Within MACE-MPA-0 (machine-learned potential), rutile-type iridium oxide (+1.5% isotropic strain within the (001) plane) is found to have an atomic volume of 11 Å3/atom. As measured, unstrained IrO2 (P42/mnm) has a volume of 10.68 Å³/atom (diffraction).

tetragonal ZrRu<sub>2</sub>N<sub>3</sub> (I4/mmm, No. 139) was studied in DFT (PBEsol), where its atomic volume equals 10 Å3/atom.

Within DFT (r2SCAN), SiGe (C2/c) (at 1.5 GPa) is found to have a unit-cell parameter a of 7.801 angstrom, a b lattice parameter of 7.800 angstrom, a cell parameter along the c axis of 6.752 angstrom, a ρ of 3.987 g/cm³, an average nearest-neighbour interatomic distance of 2.365 angstrom and a minimum first-shell coordination distance d<sub>min</sub> of Si of 2.342 angstrom.

tetragonal NiIn<sub>4</sub> (I4/mmm, No. 139) was studied in DFT (PBE), where its ρ equals 7.646 g/cm³, its average nearest-neighbour interatomic distance equals 2.940 angstrom, its unit-cell parameter a equals 3.206 angstrom, its cell parameter along the c axis equals 21.89 angstrom and its Ni-site bond length averaged over the 8 nearest neighbours equals 2.762 angstrom.

Within PBE+D3(BJ), trigonal Ti<sub>2</sub>SSe<sub>3</sub> (P3m1, No. 156) is found to have a ρ of 4.947 g/cm³, an average nearest-neighbour interatomic distance of 2.514 angstrom, a unit-cell parameter a of 3.415 angstrom, a cell parameter along the c axis of 24.25 angstrom and a Ti-site bond length averaged over the 6 nearest neighbours of 2.528 angstrom.

Ga4SeS3 (P3m1) was studied in PET-MAD-S 1.6+D3(BJ) (machine-learned potential), where its formation energy from the elements equals -0.8 eV atom⁻¹.

Within DFT (PBE), cubic LiCd (Pm-3m, No. 221) (at a pressure of 1 GPa) is found to have a unit-cell parameter a of 3.300 angstrom, a ρ of 5.516 g/cm³, an average nearest-neighbour interatomic distance of 2.858 angstrom and a Li-site bond length averaged over the 8 nearest neighbours of 2.858 angstrom.

Ru2Sn3 (P-4c2) was studied in DFT (PBEsol), where its unit-cell parameter a equals 6.161 angstrom, its cell parameter along the c axis equals 9.896 angstrom, its ρ equals 9.872 g/cm³ and its average nearest-neighbour interatomic distance equals 2.580 angstrom. When it is measured, a = 6.172, c = 9.915 Å (diffraction).

Within DFT (PBEsol), Ba2CaWO6 (I4/m) (+2.4% biaxial strain in the (110) plane) is found to have a cell parameter along the c axis of 8.632 angstrom, a ρ of 6.541 g/cm³, an average nearest-neighbour interatomic distance of 2.137 angstrom, a minimum first-shell coordination distance d<sub>min</sub> of O of 1.922 angstrom, a maximum first-shell O–neighbour separation r<sub>max</sub> of 1.955 angstrom and an ε<sub>⊥</sub> (normal to the (110) plane) of -1.421 %. As measured, unstrained Ba2CaWO6 (I4/m) has a = 5.937, c = 8.402 Å (diffraction).

Within MACE-MPA-0 (machine-learned potential), Li2LaSn (Fm-3m) is found to have a polycrystalline longitudinal sound velocity of 4.388 km/s, a transverse elastic wave velocity in the polycrystal of 2.640 km/s and a Debye temperature from elastic constants of 312.8 K.

trigonal PbSnGe<sub>2</sub> (P3m1, No. 156) was studied in DFT (PBEsol) (remark: doubtful: it includes the strain energy of another functional's geometry), where its formation energy from the elements equals 0.2 eV atom⁻¹.

Within DFT (PBE), tetragonal Sr<sub>3</sub>Hf<sub>2</sub>SnO<sub>9</sub> (P4/mmm, No. 123) (at a pressure of 7.5 GPa) is found to have a directionally averaged hole effective mass (harmonic mean) of 1.296 m_e.

trigonal MgCdZn<sub>8</sub>Se<sub>10</sub> (P3m1, No. 156) was studied in DFT (PBEsol), where its directionally averaged hole effective mass (harmonic mean) equals 0.417 m_e.

Within MACE-MPA-0 (machine-learned potential), tetragonal CaPd<sub>2</sub>Si<sub>2</sub> (I4/mmm, No. 139) is found to have a formation energy from the elements of -0.8 eV atom⁻¹.

monoclinic Nb<sub>3</sub>AsP<sub>2</sub> (C2, No. 5) (+1.6% isotropic strain within the (100) plane) was studied in DFT (PBEsol), where its total energy per atom referenced to zero strain equals 9.139 meV/atom and its avg. in-plane stress (+ = tension) equals 5.501 GPa.

Within DFT (PBEsol), rhombohedral Zn<sub>2</sub>SnSiO<sub>6</sub> (R3, No. 146) (+0.8% isotropic strain within the (0001) plane) is found to have an atomic volume of 10 Å3/atom.

tetragonal YScN<sub>2</sub> (I4<sub>1</sub>/amd, No. 141) was studied in PET-OMat-S+D3(BJ) (machine-learned potential), where its Hill-averaged shear modulus G<sub>H</sub> equals 135.0 GPa, its isotropic Young's modulus in the Voigt–Reuss–Hill (VRH) scheme equals 322.4 GPa, its c<sub>11</sub> equals 354.3 GPa, its c<sub>12</sub> equals 79.06 GPa, its c<sub>13</sub> equals 86.14 GPa and its c<sub>33</sub> equals 370.8 GPa.

SbPbS2 (P63/mmc) was studied in PET-OMAD-S (machine-learned potential), where its formation energy from the elements equals -0.1 eV atom⁻¹.

rhombohedral Mn<sub>2</sub>TiSnO<sub>6</sub> (R3, No. 146) was studied in MACE-MPA-0 (machine-learned potential), where its Hill-averaged shear modulus G<sub>H</sub> equals 64.50 GPa, its isotropic Young's modulus in the Voigt–Reuss–Hill (VRH) scheme equals 170.9 GPa, its c<sub>11</sub> equals 279.8 GPa, its c<sub>12</sub> equals 143.2 GPa, its c<sub>13</sub> equals 107.9 GPa and its c<sub>33</sub> equals 213.5 GPa.

tetragonal GeSc<sub>2</sub>Te<sub>4</sub> (I-4m2, No. 119) was studied in DFT (PBEsol), where its atomic volume equals 28 Å3/atom.

Li2CoC2O6 (Fdd2) was studied in PBE+U, where its maximum atom-resolved spin moment equals 2.720 μ_B.

Within PET-MAD-S 1.6 (machine-learned potential), trigonal YLuO<sub>3</sub> (P3m1, No. 156) (+1% isotropic strain within the (11-20) plane) is found to have a total energy per atom referenced to zero strain of 1.642 meV/atom and an avg. in-plane stress (+ = tension) of 1.987 GPa.

A sheet of ScSbSeTe2 (+1.2% biaxial strain in its plane) was studied in DFT (PBEsol), where its total energy per atom referenced to zero strain equals 1.835 meV/atom and its average in-plane stress (tensile positive) equals 0.955 N/m.

LaLuAl2O6 (R32) was studied in DFT-LDA, where its computed E<sub>g</sub>^dir equals 4.940 eV.